Calculated properties

Formula, Space group, Case, Method, Remark, Result, experiment
cubic SnNb3, -, -, WC, "doubtful: the average over energy may be far from the value at the Fermi level itself, and can even change the other way", density of states within about 0.2 eV of the Fermi level 1.529 states/eV per atom, -
CrGe4, Im-3m, -, LDA, -, density of states within about 0.2 eV of the Fermi level 0.611 states/eV per atom; spin polarisation near the Fermi level 22.94 %; largest spin moment on one atom 1.522 μB, -
Sn2AuAg3, P-3m1, -, r²SCAN, -, "density of states within about 0.2 eV of the Fermi level 0.319 states/eV per atom; Drude plasma energy (mean over directions) 7.044 eV; Drude plasma energy (in the basal plane) 6.856 eV; Drude plasma energy (along c) 7.406 eV; resistivity times mean free path, ρλ (mean over directions) 11.06 10⁻¹⁶ Ω m²; resistivity times mean free path, ρλ (in the basal plane) 11.44 10⁻¹⁶ Ω m²", -
TaHf2Se4Te2, P3m1, uniaxial [1-100] strain of -0.5%, LDA, -, density of states within about 0.2 eV of the Fermi level 0.395 states/eV per atom, -
D03 GaFe3, Fm-3m, sheared by +2.25% between the [001] and [110] axes, LDA, -, density of states within about 0.2 eV of the Fermi level 0.948 states/eV per atom; mean Fermi velocity 2.284 10⁵ m/s; spin polarisation near the Fermi level -42.41 %; largest spin moment on one atom 2.405 μB, unstrained GaFe3 (Fm-3m): ordered moment 1.7 μB (for Fe)
MnScAsO, P4/nmm, "biaxially strained by +1% in the (001) plane, cell otherwise fixed", HSE06, -, "density of states within about 0.2 eV of the Fermi level 0.144 states/eV per atom; spin polarisation near the Fermi level 16.23 %; largest spin moment on one atom 4.404 μB; energy relative to the unstrained cell 2.088 meV/atom; mean in-plane stress, positive in tension 2.072 GPa", -
Ti3Cr2, R-3m, on the lattice of Ti3Mo2, LAK, -, density of states within about 0.2 eV of the Fermi level 0.707 states/eV per atom, -
CoTi2, I4/mmm, under 2 GPa pressure, r²SCAN+rVV10, -, density of states within about 0.2 eV of the Fermi level 0.756 states/eV per atom; mean Fermi velocity 3.434 10⁵ m/s; spin polarisation near the Fermi level 1.69 %; largest spin moment on one atom 1.187 μB, -